Calculated properties

BeCd3S2Se2 [Cmm2], In dopant on a Be site, 1 of 4 replaced
functional: r²SCAN
cell length a: 8.206 Å
cell length b: 8.287 Å
cell parameter along the c axis: 5.825 Å
mean dopant–neighbour distance over the 4 closest atoms: 2.631 Å
volumetric strain based on volume per atom: 4.258 %

orthorhombic NiGe, (100) surface, 8.1 Å thick
functional: DFT-LDA
work function Φ: 4.65 eV

HgIn [R-3m], (11-20) surface, 11.1 Å film
functional: GGA-PBE
work function Φ: 3.83 eV

3R-TaS2, 2D form, 4 layers thick
functional: PBE+D3(BJ)
nearest-neighbor distance averaged over all atoms: 2.468 Å
vertical distance between the top and bottom atoms: 21.06 Å
average interlayer spacing: 5.972 Å

Pd2Pt3 [C2/m]
functional: GGA-PBEsol
D(E) averaged from about 0.2 eV below to about 0.2 eV above E_F: 1.803 states/eV per atom

TiSiC2 [P3m1], N dopant on a C site (site 4 of 6), 1 of 18 replaced
functional: GGA-PBE
cell length a: 3.191 Å
cell parameter along the c axis: 16.00 Å
mean dopant–neighbour distance over the 4 closest atoms: 1.983 Å
volumetric strain based on volume per atom: -0.450 %

In2TeSe [P63mc], 2D form, layer count 1
functional: DFT-LDA
conduction-band effective mass: 0.16 mₑ

Al2Ru [I4/mmm], neutral Ru vacancy, Al-rich limit, 27-atom supercell
functional: MACE-MPA-0+D3(BJ) (machine-learned potential)
ΔE_f: 0.93 eV

K2PdAs2 [Cmcm]
functional: GGA-PBEsol
mass per unit volume: 4.035 g/cm3
nearest-neighbor distance averaged over all atoms: 2.811 Å
cell length a: 6.429 Å
cell length b: 14.37 Å
cell parameter along the c axis: 5.960 Å
mean Pd–neighbor distance (4 nearest neighbors): 2.500 Å
expt.: a = 6.536, b = 14.121, c = 6.025 Å (on the paper's own axes)

α-MoCl3 [C2/m]
functional: GGA-PBEsol
maximum local spin moment: 0.756 Bohr magnetons

Al3Pd2 [C2/m], neutral Al vacancy (11-fold site), -1.5% biaxial (11-20) strain, 30-atom supercell, Al-rich conditions
functional: PET-OMat-S (machine-learned potential)
ΔE_f: 2.13 eV

AlB2-type HfB2 [P6/mmm], neutral H interstitial defect, 24-site supercell
functional: GGA-PBEsol
D(E) averaged from about 0.4 eV below to about 0.4 eV above E_F: 0.125 states/eV per atom

Pt2Si [I4/mmm]
functional: r²SCAN
D(E) averaged from about 0.2 eV below to about 0.2 eV above E_F: 0.234 states/eV per atom
average electron speed at the Fermi level: 11.30 10⁵ m/s

MgPbSe2 [R-3m]
functional: PBE0
calculated E_gap: 1.99 eV

TiS3 [P21/m], 2D form, 2 layers thick
functional: DFT-LDA
E_vac − E_VBM: 5.57 eV

LaAuAl3 [I4mm], neutral N interstitial, 25-atom cell, from the pure elements
functional: PBE+D3
remark: doubtful: it includes the strain energy of another functional's geometry
ΔE_f: -0.75 eV

CrTe, (10-10) film, about 10 Å thick, with Se for the outermost Te
functional: DFT-LDA
net magnetic moment μ: 1.87 μ_B/atom

Pd2LaGe2 [I4/mmm]
functional: r²SCAN
D(E) averaged from about 0.2 eV below to about 0.2 eV above E_F: 0.517 states/eV per atom

Ag2NaLiO2 [C2/c]
functional: GGA-PBE
conduction-band effective mass: 1.05 mₑ

Al4SbP3 [P-43m], Si dopant on a Sb site, 1 of 4 replaced
functional: GGA-PBEsol
calculated largest E_g near the Fermi energy: 0.491 eV
calculated gap between the highest occupied and lowest unoccupied levels: 0.000 eV

LiBaBi [P-62m], (10-10) surface, 21.8 Å film
functional: HSE06@PBE
calculated E_gap: 0.97 eV

OsMg2H6 [Fm-3m], Li dopant on a Mg site, 1 of 16 replaced
functional: GGA-PBEsol
net magnetic moment of the simulation cell (spin only): 1 Bohr magnetons
maximum local spin moment: 0.158 Bohr magnetons

Si2N2O [Cmc21], Bi substituting for Si, 12.5% Bi
functional: GGA-PBE
cell length a: 9.330 Å
cell length b: 5.599 Å
cell parameter along the c axis: 4.990 Å
mean dopant–neighbour distance over the 4 closest atoms: 2.173 Å
volumetric strain based on volume per atom: 5.974 %

GeSb2SeTe3 [R3m], 2D form, layer count 1
functional: DFT-LDA
remark: doubtful
E_vac − E_VBM: 4.60 eV

GaInN2 [Cm], (010) surface, 5.0 Å thick
functional: DFT-LDA
remark: doubtful: it includes the strain energy of another functional's geometry
surface energy per unit area: 1.82 J m-2

GaAlIn2P4 [Cm]
functional: GFN1-xTB (tight binding)
cell volume per atom: 23.8 Å³ per atom

BGaAlP3 [Imm2], (010) surface, 7.2 Å thick
functional: r²SCAN
E_vac − E_CBM: 4.80 eV

Sn4Au [Ccce], (110) surface, 11.4 Å thick
functional: DFT-LDA
surface energy per unit area: 0.64 J m-2

TiHf2Se3Te3 [Cm]
functional: PBE+D3(BJ)
cell length a: 14.25 Å
cell length b: 3.709 Å
cell parameter along the c axis: 9.011 Å
mass per unit volume: 7.458 g/cm3
nearest-neighbor distance averaged over all atoms: 2.677 Å
lattice angle β of the conventional cell: 106.6 degrees

TaHfC2 [P4/mmm], (110) surface, 4.5 Å thick
functional: GGA-PBE
work function Φ: 3.10 eV

Al2O3 [R3m], (11-20) surface, 10.6 Å thick
functional: GGA-PBEsol
E_vac − E_CBM: 3.49 eV
expt.: Al2O3 (phase not stated): electron affinity 1 eV

BiTeI [P3m1], 2D form, 2 layers thick
functional: HSE06@PBE
calculated smallest direct gap: 1.899 eV
expt.: bulk BiTeI (P-3m1): band gap 0.38 eV